Calculated properties

Crystal, Symmetry, Case, Functional, Remark, Result, lab value
Zr4H7O, P-43m, -, WC, doubtful: it includes the strain energy of another functional's geometry, energy of mixing from ZrH2 and ZrO2 in the Fm-3m structure 27.62 meV/atom, -
Mo3CP2, R32, "B substituting for C, 1 of 4 replaced", LDA, -, density of states within about 0.4 eV of the Fermi level 0.416 states/eV per atom, -
(11-20)-oriented PbSnSe2 surface, R-3m, slab thickness = 8.7 Å, r2SCAN, -, ionization energy 4.73 eV, -
NaCrSSe, R3m, "neutral Na vacancy, 28-atom cell, from the pure elements", SevenNet-0 (machine-learned potential), -, formation energy 1.66 eV, -
L12 TiZn3, Pm-3m, "(111) surface, 6.7 Å film", LDA, doubtful: it includes the strain energy of another functional's geometry, surface energy 1.81 J/m², -
(100)-oriented Cs2LiVS4 surface, Fddd, slab thickness = 5.8 Å, revPBE, -, electron affinity 3.44 eV, -
Mg4ZnO5, C2/m, "Cu substituting for Mg (site 2 of 2), 1 of 20 replaced", r2SCAN, -, net spin moment of the cell 1 μB; largest spin moment on one atom 0.668 μB, -
NaAg2In3S6, C2/m, -, PET-OMat-S (machine-learned potential), -, shear modulus (Hill average) 18.99 GPa; Young's modulus (Hill average) 48.98 GPa; highest zone-centre vibration of the computed cell 277.2 cm⁻¹; energy of mixing from NaInS2 and AgInS2 in the R-3m structure -0.800 meV/atom; Poisson's ratio (Hill average) 0.290; longitudinal speed of sound in a polycrystal 3.541 km/s, -
TiS2, P-3m1, "sheet, 3 layers", r²SCAN+rVV10, -, calculated band gap 0.19 eV, "TiS2 (P-3m1): band gap 1.0 eV (film, 1 layer, ARPES)"
TaVNbN3, P3, -, PBEsol, -, density of states within about 0.4 eV of the Fermi level 0.209 states/eV per atom; energy of mixing from Ta2NbN3 and V2NbN3 in the P-62m structure 16.66 meV/atom, -
HfTa2Nb2C5, Imm2, -, PBEsol, -, lattice constant a 3.163 Å; lattice constant b 4.475 Å; lattice constant c 15.82 Å; density 11.66 g/cm³; mean distance to the nearest neighbour 2.221 Å; shortest distance between two atoms 2.203 Å, -
Ni3Sn4, C2/m, -, PBEsol, -, density of states within about 0.2 eV of the Fermi level 0.439 states/eV per atom, -